Computed values

| Compound | Symmetry | System | Functional | Remark | Result | expt. |
|---|---|---|---|---|---|---|
| monoclinic ordered Mg$_{0.125}$Hg$_{0.375}$Zn$_{0.5}$S | Pm, #6 | - | PBEsol | - | unit cell dimension a 6.840 Å; cell length b 3.933 Å; unit-cell edge length c 13.00 Å; density 5.434 g/cm^3; average nearest-neighbor distance ⟨d$_{NN}$⟩ 2.377 Å; β (conventional cell) 90.33 degrees | - |
| monoclinic In$_{5}$GaAs$_{6}$ | Cm, #8 | +3.6% equibiaxial strain in (001), other strain components zero | r2SCAN | - | average nearest-neighbor distance ⟨d$_{NN}$⟩ 2.628 Å; shortest center-to-vertex distance in the In coordination polyhedron 2.654 Å; maximum distance from In to its first-shell neighbors 2.738 Å | - |
| monoclinic ordered WS$_{1.75}$Se$_{0.25}$ | Pm, #6 | - | PBE+D3(BJ) | - | E$_{f}$ -0.90 eV atom⁻¹ | - |
| Ag | Fm-3m | - | PET-OMat-S (machine-learned potential) | - | bulk modulus 87 GPa | bulk modulus 103.6 GPa (fcc, 298 K) |
| Ge5Sn | P2/m | +2.4% biaxial strain in the (001) plane | PBEsol | - | average DOS within approximately ±0.4 eV of the Fermi level 0.088 states/eV per atom; E(ε) − E(0) 11.39 meV atom⁻¹; average in-plane stress (tensile positive) 3.027 GPa | - |
| Ruddlesden-Popper Sr$_{2}$HfO$_{4}$ | - | P = 4 GPa | PBE | - | wavenumber of the lowest-lying optical phonon at the Brillouin zone centre (negative if imaginary) 60.18 cm⁻¹; ⟨ε$_{∞}$⟩ 4.078 | - |
| hexagonal close-packed Zn | - | uniaxial strain ∥ [0001]: +2% | PET-OMat-S (machine-learned potential) | - | wavenumber of the lowest-lying optical phonon at the Brillouin zone centre (negative if imaginary) 61.07 cm⁻¹ | - |
| rhombohedral NaV$_{3}$S$_{2}$O$_{14}$ | R32, #155 | - | PBE+U | - | V/N 13.4 Å^3/atom | - |
| rhombohedral Al$_{4}$HfZrC$_{5}$ | R3m, #160 | biaxially strained by -2% in the (0001) plane | PBEsol | - | V/N 11.4 Å^3/atom | - |
| B27 TiSi | - | uniaxial strain ∥ [001]: +0.75% | AM05 | - | average DOS within approximately ±0.2 eV of the Fermi level 0.304 states/eV per atom; E(ε) − E(0) 0.787 meV atom⁻¹; stress along the uniaxial loading direction (positive for tension) 2.171 GPa | - |
| hexagonal InGaO3 | P63/mmc | +1.5% uniaxial strain along [0001], other dimensions held | HSE06@PBE | - | calculated minimum vertical band gap 3.232 eV | unstrained InGaO3 (β-Ga2O3 type, C2/m): band gap 3.3 eV (approximate) |
| tetragonal ordered In$_{0.5}$Ga$_{0.5}$N | P$\bar{4}$m2, #115 | - | PBE | - | G$_{Hill}$ 69.56 GPa; Young's modulus (Voigt–Reuss–Hill average) 179.2 GPa; elastic tensor component C$_{11}$ 253.1 GPa; elastic tensor component C$_{12}$ 53.15 GPa; elastic tensor component C$_{13}$ 113.8 GPa; elastic tensor component C$_{33}$ 200.6 GPa | - |
| monoclinic ordered Ga$_{0.5}$Al$_{0.25}$In$_{0.25}$As$_{0.25}$Sb$_{0.75}$ | Cm, #8 | - | PBEsol | - | V/N 28.6 Å^3/atom | - |
| orthorhombic ordered Ga$_{0.875}$Al$_{0.125}$Sb | Pmm2, #25 | biaxially strained by -0.8% in the (001) plane | HSE06@PBE | - | calculated energy gap 0.88 eV | - |
| Sn3Ge4C | P3m1 | -1.5% biaxial strain in the (10-10) plane | PBE | - | average DOS within approximately ±0.2 eV of the Fermi level 0.122 states/eV per atom; E(ε) − E(0) 4.926 meV atom⁻¹; average in-plane stress (tensile positive) -1.996 GPa | - |
| orthorhombic Rb$_{2}$S$_{3}$ | Cmc2$_{1}$, #36 | - | PBE | - | electron effective mass 0.61 m0 | - |
| alpha′-Ag$_{3}$In | Pm$\bar{3}$m, #221 | - | rVV10 | - | V/N 19.4 Å^3/atom | volume 17.79 Å³/atom (diffraction) |
| orthorhombic BaTiO$_{3}$ | - | - | rigid-ion Morse (force field) | doubtful | V/N 12.8 Å^3/atom | volume 12.87 Å³/atom (diffraction) |
| orthorhombic ordered Hf$_{0.75}$Ti$_{0.25}$C | Pmmm, #47 | biaxially strained by +1% in the (001) plane | PBEsol | - | unit cell dimension a 3.242 Å; cell length b 4.587 Å; unit-cell edge length c 6.381 Å; density 11.05 g/cm^3; average nearest-neighbor distance ⟨d$_{NN}$⟩ 2.259 Å; shortest center-to-vertex distance in the C coordination polyhedron 2.237 Å | - |
| rhombohedral ordered Al$_{0.5}$In$_{0.5}$N | R3m, #160 | +2% equibiaxial strain in (0001), other strain components zero | HSE06@PBE | - | calculated energy gap 1.81 eV | Al0.5In0.5N (alloy, wurtzite, P63mc): optical gap 2.56 eV (film, sputtered on sapphire, degenerate n-type 10^20-10^21 cm-3, Burstein-Moss shifted) |
| CuSn2 | I4/mmm | - | PET-OMat-S (machine-learned potential) | - | E$_{f}$ 0.09 eV atom⁻¹ | - |
| rhombohedral ordered In$_{0.5}$GaAl$_{0.5}$O$_{3}$ | R3, #146 | -4.5% uniaxial deformation along [1$\bar{1}$00], cell otherwise fixed | r2SCAN | - | calculated minimum vertical band gap 3.506 eV | - |
| orthorhombic ordered Hf$_{0.5}$Zr$_{0.5}$O$_{2}$ | Pmn2$_{1}$, #31 | P = 20 GPa | PBE | - | V/N 11.7 Å^3/atom | - |
| anhydrite (CaSO$_{4}$) | - | biaxially strained by -3% in the (010) plane | LDA | - | E(ε) − E(0) 12.69 meV atom⁻¹; average in-plane stress (tensile positive) -5.961 GPa | - |
| cubic Rb$_{2}$Te | - | - | LDA | - | calculated minimum vertical band gap 2.189 eV | - |
| rhombohedral ordered HgS$_{0.2}$Te$_{0.8}$ | R3m, #160 | - | WC | doubtful: it includes the strain energy of another functional's geometry | E$_{f}$ -0.09 eV atom⁻¹ | - |
| ε-Fe | - | biaxially strained by +1% in the (0001) plane | optB88-vdW | without LO-TO splitting | highest optical phonon frequency at Γ 394 cm⁻¹ | - |
| orthorhombic InCuO | Cmme, #67 | P = 1.5 GPa | PBEsol | doubtful | average DOS within approximately ±0.2 eV of the Fermi level 0.113 states/eV per atom | - |
| hexagonal Sb$_{2}$InP$_{3}$ | P$\bar{6}$m2, #187 | - | PBEsol | - | density 4.817 g/cm^3; average nearest-neighbor distance ⟨d$_{NN}$⟩ 2.649 Å; unit cell dimension a 4.589 Å; unit-cell edge length c 8.530 Å; In-site bond length averaged over the 5 nearest neighbours 2.691 Å | - |
| orthorhombic LaBi$_{2}$ | Cmmm, #65 | cell parameters taken from LaSn$_{2}$ | PBE+D3(BJ) | - | average DOS within approximately ±0.2 eV of the Fermi level 0.454 states/eV per atom | - |
| orthorhombic ordered PbS$_{0.5}$Se$_{0.5}$ | Amm2, #38 | - | PBE0 | - | calculated energy gap 1.89 eV | PbS0.5Se0.5 (alloy, Fm-3m): band gap 0.33 eV (300 K) |
| cubic Y$_{3}$Au$_{3}$Sb$_{4}$ | I$\bar{4}$3d, #220 | biaxially strained by +1.2% in the (001) plane | PBEsol | - | electron effective mass 0.26 m0 | - |